DFT results

DFT-PBE gives MgPt2 (I4/mcm) a formation energy of -0.24 eV/atom.
DFT (r2SCAN) gives low clinoenstatite MgSiO₃ a ρ_calc of 3.21 g/cm3, an energy relative to competing phases of -7 meV/atom and an atomisation energy per atom of 6.05 eV/atom. As measured, MgSiO3 (P21/c) has a density of 3.2 g/cm³ (clinoenstatite).
DFT-PBE gives TaCaN₂ (R3̄m) a formation energy of -1.22 eV/atom. When TaCaN2 (R-3m) is measured, the formation enthalpy is -643.7 kJ/mol (powder, high-temperature oxide melt drop solution calorimetry).
DFT (r2SCAN) gives a (102)-oriented surface of Pt₅Si₂ (I4/mcm) a surface energy per unit area of 1.64 J m-2.
HSE (25% exact exchange, 33% in cubic BN) gives a cubic BN crystal with 10^19.3 beryllium atoms per cubic centimeter, grown at a temperature of 1700 °C and an anion share of 1 an acceptor ionization energy E_A of 0.251 eV.
RPBE gives Pt/Rh(111), 250 °C, 100 Pa (remark: counted from water less hydrogen) an energy of O* of 2.01 eV.
hybrid DFT (HSE06) gives GaCuCl₄ (P4̄2c) a theoretical bandgap energy of 3.77 eV.
r2SCAN+rVV10 gives a (112̄0)-oriented surface of GaZr₂C MAX phase a surface energy per unit area of 2.21 J m-2.
DFT (r2SCAN) gives InAcO₃ (Pnma) a net magnetic moment μ of 0.00 μB/atom.
PBEsol predicts that InSe: monolayer InSe with 1 F and 2 O added, structure 0bca78 has an energy relative to the initial configuration of -4.64 eV.
r2SCAN+rVV10, averaged at 300 K predicts that Al₂Li₂TeO₇ (R32) has an avg. m_h* of 2.68 m0.
r2SCAN+U gives CoGd₂BaO₅ (Immm) a ρ_calc of 7.64 g/cm3.
r2SCAN+rVV10 gives CdBr (I4/mmm) a formation energy of -0.66 eV/atom.
DFT (r2SCAN) predicts that Sr₃PO₄N (C2/m) has a ρ_calc of 4.81 g/cm3, an energy relative to competing phases of 26 meV/atom and an atomisation energy per atom of 5.46 eV/atom.
r2SCAN+rVV10 predicts that TaAs (I4₁md) has an average volume per atom of 17.2 Å³ per atom.
DFT (r2SCAN) gives Y5Sn3 (P63/mcm) (no spin) a ρ_calc of 5.80 g/cm3, an atomisation energy per atom of 4.66 eV/atom and a density of states at the Fermi level of 0.532 per eV per atom.